First-principles data

tellurium (Te) (space group Pm-3m) by SevenNet-l3i5 (machine-learned potential) -> volume 32.7 Å³ per atom [experimental value: Te (P3121): volume = 34.00 Å³/atom (diffraction)]
ScSn<sub>2</sub>BiO<sub>6</sub> (space group Imm2), at 4 GPa by DFT-PBE -> hole mass (harmonic mean over directions) 0.819 m_e
YSc<sub>2</sub>N<sub>3</sub> (space group P2<sub>1</sub>/m) by DFT (r2SCAN) -> energy of formation -2.10 eV per atom
α-sodium manganese dioxide (space group C2/m) by PET-OMat-S (machine-learned potential) -> volume 11.3 Å³ per atom [experimental value: volume = 10.70 Å³/atom (diffraction)]
WMoO6 (space group P4mm) by DFT-PBEsol -> volume 13.9 Å³ per atom
4H-silicon carbide, started as P63mc (form 1) by RPBE -> computed smallest direct gap 3.467 eV [experimental value: SiC (3C, F-43m): smallest direct gap = 6.0 eV (298 K)]
MgSnO<sub>2</sub> (space group P2<sub>1</sub>/m), -0.5% uniaxial strain along [010] by DFT-PBEsol -> lattice constant a 4.982 Å, lattice constant b 3.490 Å, lattice constant c 7.471 Å, density 4.591 g/cm³, mean distance to the nearest neighbour 2.036 Å, shortest distance from Mg to its first shell of neighbours 1.995 Å
AgAs<sub>2</sub> (space group I4/mmm) by DFT (r2SCAN) (remark: doubtful: it includes the strain energy of another functional's geometry) -> energy relative to the Pnnm structure 147.6 meV/atom
PdNiSi<sub>2</sub> (space group Pmc2<sub>1</sub>), -2% biaxial strain in the (100) plane by DFT-PBE -> computed band gap 0.00 eV
LaScSi2O7 (space group C2), +1.6% biaxial strain in the (010) plane by DFT-PBEsol -> computed smallest direct gap 4.769 eV
fluorite CdF2 (space group Fm-3m), -2.4% biaxial strain in the (001) plane by DFT-PBEsol -> static permittivity 8.0 [experimental value: unstrained CdF2 (Fm-3m): static permittivity = 8.33 (300 K, at 0.1-10 MHz)]
cesium silver antimony iodide (Cs<sub>2</sub>AgSbI<sub>6</sub>) (space group P4/mmm), +3.6% biaxial strain in the (100) plane by SevenNet-l3i5 (machine-learned potential) -> volume 47.5 Å³ per atom
Mg<sub>3</sub>Ni<sub>20</sub>P<sub>6</sub> (space group Fm-3m) by DFT-PBE -> energy of formation -0.49 eV per atom
α-germanium telluride, -0.75% biaxial strain in the (0001) plane by DFT-PBEsol -> lowest optical phonon at the zone centre (negative if imaginary) 86.67 cm⁻¹
cinnabar (HgS) (space group P3221), -3% biaxial strain in the (0001) plane by PBE+D3(BJ) -> lattice constant c 9.711 Å, density 8.442 g/cm³, mean distance to the nearest neighbour 2.421 Å, shortest distance from Hg to its first shell of neighbours 2.421 Å, longest distance from Hg to its first shell of neighbours 2.421 Å, strain normal to the (0001) plane 2.108 % [experimental value: unstrained HgS (red, P3121): density = 8.09 g/cm³ (298 K); unstrained HgS (α, cinnabar, P3121): a = 4.149, c = 9.495 Å]
Li<sub>12</sub>EuZn (space group Fm-3c) by PBE+U -> net moment 0.53 μB per atom